First-principles data

- Ba₂Ag₇In in P4̄m2, tetragonal: r2SCAN smallest silver–silver separation d_min 2.74 Å, dNN(Ag–In) 2.81 Å, dNN(Ba–Ag) 3.56 Å
- Ta₅Co in Cmmm, orthorhombic: r2SCAN volume 17 Å3/atom
- Y₁₂Co₆Sb in Im3̄, cubic: r2SCAN volume 24 Å3/atom
- Mg2PtZn in Pmmn: r2SCAN volume 16 Å3/atom
- GdScH2Br4 in P-6m2: r2SCAN+rVV10 gadolinium electric field gradient (Vzz) 9.08 ×10²¹ V/m², EFG asymmetry parameter η at the Gd site 0.00, magnitude of the Gd quadrupole coupling constant 279 MHz, frequency of the uppermost Gd NQR line 139 MHz, scandium electric field gradient (Vzz) 1.64 ×10²¹ V/m², EFG asymmetry parameter η at the Sc site 0.00
- UOTe in P4/nmm: r2SCAN Im ε_inter at ħω = 3 eV 9.5, Im ε_inter at ħω = 5 eV 6.7
- NbPS in Immm, orthorhombic: r2SCAN ⟨ε2^inter⟩ (800–2500 nm) 13
- Ti₂Pd₉Te in P4/mmm, tetragonal: r2SCAN electron occupation of the 3d subshell per titanium atom 2.6, centroid of the occupied Ti 3d PDOS (EF = 0) -2.63 eV, electron occupation of the 4d subshell per palladium atom 9.3, centroid of the occupied Pd 4d PDOS (EF = 0) -3.03 eV, electron occupation of the 5s subshell per tellurium atom 1.8, centroid of the occupied Te 5s PDOS (EF = 0) -12.21 eV
- Sc₃Zr₄TaN₈ in R3̄m, rhombohedral: r2SCAN Sc-3d N(EF) per eV per Sc atom 0.28, Zr-4d N(EF) per eV per Zr atom 0.51, Ta-5d N(EF) per eV per Ta atom 0.64, N-2p N(EF) per eV per N atom 0.096
- CaMg₂OsH₈ in P3̄m1, trigonal: r2SCAN me* 0.80 m_0
- HfTiCAs in P3̄m1, trigonal: r2SCAN electron occupation of the 5d subshell per hafnium atom 3.0, electron occupation of the 3d subshell per titanium atom 2.8, centroid of the occupied Ti 3d PDOS (EF = 0) -2.46 eV, electron occupation of the 2p subshell per carbon atom 3.4, centroid of the occupied C 2p PDOS (EF = 0) -3.33 eV, electron occupation of the 4s subshell per arsenic atom 1.5
- Mg₃Ni₄In₂ in P3̄m1, trigonal: r2SCAN volume-normalized absorption cross section of a small nanosphere in water (400–700 nm) 18 μm²/μm³, volume-normalized absorption cross section of a small nanosphere in water (700–1350 nm) 8.1 μm²/μm³
- TiNb₂Al₂ in P4/mbm, tetragonal: r2SCAN single-crystal elastic constant C11 275 GPa, single-crystal elastic constant C12 67.5 GPa, single-crystal elastic constant C13 110 GPa, single-crystal elastic constant C33 229 GPa, single-crystal elastic constant C44 131 GPa, single-crystal elastic constant C66 108 GPa
- Sr₂CuO₄ in I4/mmm, tetragonal: r2SCAN Sr-4d N(EF) per eV per Sr atom 0.011, Cu-3d N(EF) per eV per Cu atom 0.25, O-2p N(EF) per eV per O atom 0.23
- InSn₂Bi in P4/mmm, tetragonal: r2SCAN+rVV10 ħω_p 9.39 eV, root-mean-square Fermi velocity 13.2 ×10⁵ m/s, bulk resistivity × electron mean free path 7.65 ×10⁻¹⁶ Ω m², smallest intraband plasma frequency 9.35 eV, maximum plasma energy ħω_p 9.47 eV, best-axis ρλ 7.65 ×10⁻¹⁶ Ω m²
- C₂₂H₄₂ in P1̄, triclinic: r2SCAN+rVV10 calculated band gap Eg 4.8 eV
- Na₂UHf₂Se₆ in C2/m, monoclinic: r2SCAN+rVV10 volume 25 Å3/atom
- Ra₂NBr in R3̄m, rhombohedral: r2SCAN+rVV10 average Bader charge of Ra 1.38 e, average Bader charge of N -1.91 e, average Bader charge of Br -0.84 e
- MnAu₃Zn₂ in P4/mmm, tetragonal: r2SCAN CIELAB lightness 84, color coordinate a* 4, CIELAB b* 6, colour coordinate C* (CIELAB) 7
- apatite-type barium fluoride phosphate: r2SCAN me* (∥ ab) 0.56 m_0, electron effective mass along [001] 0.50 m_0
- Y₈GaTe₄S₃ in R3̄m, rhombohedral: r2SCAN+rVV10 CIELAB lightness 63, color coordinate a* 8, CIELAB b* 3, colour coordinate C* (CIELAB) 9
- rocksalt zirconium mononitride in Fm3̄m, cubic: r2SCAN unscreened Drude plasma frequency ħω_p 8.89 eV, lowest-energy plasmon 3.24 eV, width of the transparent window on the high-energy side of the plasmon 0.32 eV, plasmonic figure of merit −ε′/ε″ at 633 nm 10, solar absorptivity of the opaque material 10 %, fraction of daylight transmitted by a 10-nm-thick film 68 %; vs experiment: ZrN (Fm-3m): plasma energy = 8.07 eV (film, 295 K, Drude-Lorentz fit to published optical spectra)
- Ti2Co4GaGe in R-3m: r2SCAN CIELAB lightness 79, color coordinate a* -1, CIELAB b* -4, colour coordinate C* (CIELAB) 5
- Ba₆Pd₂As in C2/m, monoclinic: r2SCAN+rVV10 single-crystal elastic constant C46 4.3 GPa